{"compound": "Cd2MnO3", "space_group": "P-3m1", "method": "PBEsol", "net spin moment [μ_B/atom]": 0.81}
{"compound": "MnSe", "space_group": "P63/mmc", "method": "PBEsol", "remark": "not the ground state", "net spin moment [μ_B/atom]": 1.92}
{"compound": "BaMn2Ge2", "space_group": "I4/mmm", "system": "antiferromagnetic order between adjacent (100) planes", "method": "PBEsol", "net spin moment [μ_B/atom]": 0.00}
{"compound": "Ba2MnTeO6", "space_group": "P4/mmm", "system": "P4/mmm order with 33% unlike pairs", "method": "r2SCAN", "net spin moment [μ_B/atom]": 0.40}
{"compound": "MnWP2", "space_group": "P63/mmc", "method": "AM05", "net spin moment [μ_B/atom]": 0.37}
{"compound": "FeBr3", "space_group": "R-3", "system": "pressurized to 2 GPa", "method": "r2SCAN+rVV10", "net spin moment [μ_B/atom]": 0.00}
{"compound": "Re4Fe2CoNi3", "space_group": "P4mm", "method": "HSE06", "net spin moment [μ_B/atom]": 0.80}
{"compound": "Rb2MnH4", "space_group": "I4/mmm", "method": "PBEsol", "remark": "not the ground state", "net spin moment [μ_B/atom]": 0.61}
{"compound": "CeSF", "space_group": "P4/nmm", "method": "mTASK", "net spin moment [μ_B/atom]": 0.33}
{"compound": "LaYMnRh2", "space_group": "Imm2", "method": "PBEsol", "net spin moment [μ_B/atom]": 0.71}
{"compound": "BaVAs2O8", "space_group": "C2/m", "system": "at 15 GPa", "method": "HSE06", "net spin moment [μ_B/atom]": 0.08}
{"compound": "CoRuAs", "space_group": "F-43m", "method": "PBEsol", "remark": "doubtful", "net spin moment [μ_B/atom]": 0.13}
{"compound": "Co3Ge2", "space_group": "P4/mmm", "method": "r2SCAN", "net spin moment [μ_B/atom]": 0.75}
{"compound": "MnCoZn2", "space_group": "I4/mmm", "method": "WC", "net spin moment [μ_B/atom]": 1.09}
{"compound": "Sc2CoAl", "space_group": "P4/mmm", "system": "at the lattice parameters of Sc2CoIn", "method": "MGGAC", "net spin moment [μ_B/atom]": 0.24}
{"compound": "Nb2MnTe4", "space_group": "C2/m", "system": "↑↑ spin arrangement", "method": "r2SCAN", "net spin moment [μ_B/atom]": 0.65}
{"compound": "Ti2Nb2CoAl7", "space_group": "Imm2", "method": "TASK", "net spin moment [μ_B/atom]": 0.12}
{"compound": "MnAl2TiO6", "space_group": "R3", "system": "(0001) in-plane biaxial strain of +1%, no out-of-plane cell relaxation", "method": "LC-ωPBE", "remark": "not the ground state", "net spin moment [μ_B/atom]": 0.50}
{"compound": "Ti9Mn3CN2", "space_group": "P-3m1", "method": "PBEsol", "net spin moment [μ_B/atom]": 0.48}
{"compound": "RbMnAs", "space_group": "P4/nmm", "method": "rev-vdW-DF2", "net spin moment [μ_B/atom]": 0.00}
{"compound": "LiHfCoGe", "space_group": "F-43m", "system": "at the lattice parameters of LiHfIrGe", "method": "WC", "net spin moment [μ_B/atom]": 0.00}
{"compound": "UAl3", "space_group": "Pm-3m", "system": "+1.5% uniaxial strain along [001]", "method": "PBEsol", "remark": "not the ground state", "net spin moment [μ_B/atom]": 0.56}
{"compound": "L10 FePt", "space_group": "P4/mmm", "system": "+1.5% shear strain between [110] and [001]", "method": "TM", "net spin moment [μ_B/atom]": 1.64, "lab value": "unstrained FePt (P4/mmm): net moment = 1.7 μB/atom"}
{"compound": "Co5Pd4Ni", "space_group": "P3m1", "system": "uniaxial strain ε = +2% along [1-100]", "method": "LDA", "net spin moment [μ_B/atom]": 1.07}